Simulation summary

We ran rev-vdW-DF2 on TaNb4CN4 in Amm2, #38 and found that its theoretical energy gap is 0.00 eV.

We ran PET-OMat-S (machine-learned potential) on zinc blende indium arsenide (+1% biaxial strain in the (001) plane) and found that its mean atomic volume is 29.9 Å³ per atom. Experimentally, unstrained InAs (F-43m) has a volume of 27.79 Å³/atom (diffraction).